Calculated properties

Zr4AlN3 (P63/mmc), C substituting for N (site 1 of 2), 1 in 18
functional: HSE06 hybrid DFT
substitutional energy: 1.30 eV

Cu3Zn (C2/m, #12), neutral vacancy on the Cu sublattice (site 2 of 3), 32-atom host supercell
functional: r2SCAN meta-GGA
average nearest-neighbor outward relaxation at the defect site: -0.026 Å
maximum host-atom displacement: 0.064 Å

PuMn2Si2 (I4/mmm), (100) surface, 3.8 Å film
functional: DFT-LDA
remark: doubtful: the result may have an error that comes from the set-up or the analysis
largest single-site spin moment (m_max): 1.778 μB

lithium aluminum diselenide (LiAlSe2) (I-42d, #122), Ge at the Al position, Ge doping level: 10%
functional: RS-DDH
calculated max. energy gap near E_F: 1.808 eV
calculated energy gap between occupied and unoccupied states: 1.195 eV
M_tot per cell: 1 μB
largest single-site spin moment (m_max): 0.165 μB
observed: undoped LiAlSe2 (Pna21): band gap 3.6 eV (powder, optical band gap)

alpha-elemental tin (Fd-3m, #227), substitutional Co, 1 of 32 replaced
functional: r2SCAN+rVV10
remark: doubtful
density of states N(E) averaged over approximately E_F ± 0.4 eV: 0.206 states/eV per atom
spin polarization P close to the Fermi level: 27.93 %
M_tot per cell: 2.089 μB

Zr2InN (P63/mmc, #194), Cl at the N position, 1 of 8 replaced
functional: r2SCAN meta-GGA
density of states N(E) averaged over approximately E_F ± 0.4 eV: 0.417 states/eV per atom

LaScP (I4/mmm), (100) surface, 8.3 Å film
functional: TASK
density of states N(E) averaged over approximately E_F ± 0.2 eV: 0.968 states/eV per atom

rutile VO2 (P42/mnm), Sc substituting for V, 1 in 8
functional: optB88-vdW
density of states N(E) averaged over approximately E_F ± 0.4 eV: 0.466 states/eV per atom
spin polarization P close to the Fermi level: 80.85 %
M_tot per cell: 5.998 μB
largest single-site spin moment (m_max): 1.143 μB

ordered Cd0.75Hg0.25Se (Pmc21, #26)
functional: HSE06 hybrid DFT
ΔE_f: -0.65 eV per atom

Hf2TiCN2 (P-3m1, #164), neutral N-on-C antisite, 24-atom host supercell
functional: optB88-vdW
density of states N(E) averaged over approximately E_F ± 0.4 eV: 0.337 states/eV per atom

Ba2SrTi2O7 (Cmmm, #65)
functional: GW (G₀W₀@r2SCAN)
calculated band gap E_g: 3.53 eV

PdPbF6 (R-3m, #166), (11-20) slab, 3.7 Å thick layer
functional: HSE06 hybrid DFT
calculated smallest valence-to-conduction band gap at the same k-point: 3.601 eV

Mg3ScAlSiO8 (Cm, #8)
functional: DFT-LDA
remark: doubtful: it includes the strain energy of another functional's geometry
ΔE_mix vs. Cm Mg3Sc2SiO8 and Cm Mg3Al2SiO8: 23.53 meV/atom

K2Pd3Se4 (Fmmm, #69)
functional: HISS
m_e*: 0.55 m_0

MgAg6Bi (P-6m2, #187), Cd at the Ag position (site 2 of 2), 1 of 18 replaced
functional: DFT (PBEsol)
substitutional energy: -0.07 eV

CaMgZn2Se4 (Amm2, #38)
functional: DFT-LDA
remark: doubtful
harmonic mean of the directional hole effective masses: 1.628 m_0

SrGa2Al (Pnma), (010) surface, 10.4 Å film
functional: DFT (PBEsol)
work function φ: 3.70 eV

Ga8P6AsSb (Amm2, #38), neutral vacancy on the P sublattice (site 2 of 3), 32-atom cell, μ_i = μ_i(pure element)
functional: r2SCAN meta-GGA
defect formation enthalpy ΔH_f: 4.01 eV

YScCSe (R3m), neutral Sc-on-Y antisite, 64-atom cell, from the pure elements
functional: HSE06 hybrid DFT
remark: doubtful: it includes the strain energy of another functional's geometry
defect formation enthalpy ΔH_f: 0.13 eV

BaIrPtO6 (P312, #149), neutral vacancy on the O sublattice, 27-atom host supercell
functional: r2SCAN meta-GGA
M_tot per cell: 6.999 μB
largest single-site spin moment (m_max): 1.117 μB

zirconium(IV) selenide (ZrSe2) (P4/nmm, #129), Sb at the Se position (8-fold site), 1 of 16 replaced
functional: PET-OMat-S (machine-learned potential)
substitutional energy: 1.83 eV

HfSn2Se6 (P-31m, #162)
functional: DFT-LDA
remark: doubtful: the gap is so narrow that the bands may be crossed or inverted
calculated smallest valence-to-conduction band gap at the same k-point: 0.229 eV

BaMgAl2 (C2/m, #12)
functional: PET-OMAD-S (machine-learned potential)
G_VRH: 19.67 GPa
Hill-averaged Young's modulus: 49.06 GPa
Poisson's ratio (Hill): 0.247
polycrystalline P-wave velocity: 4.323 km s⁻¹
v_t (polycrystal): 2.506 km s⁻¹
Debye temperature from elastic wave velocities: 270.8 K

NbS2Br2, Te substituting for Br in a sheet, 1 in 12
functional: sX-LDA
remark: doubtful
E_vac − E_VBM: 6.12 eV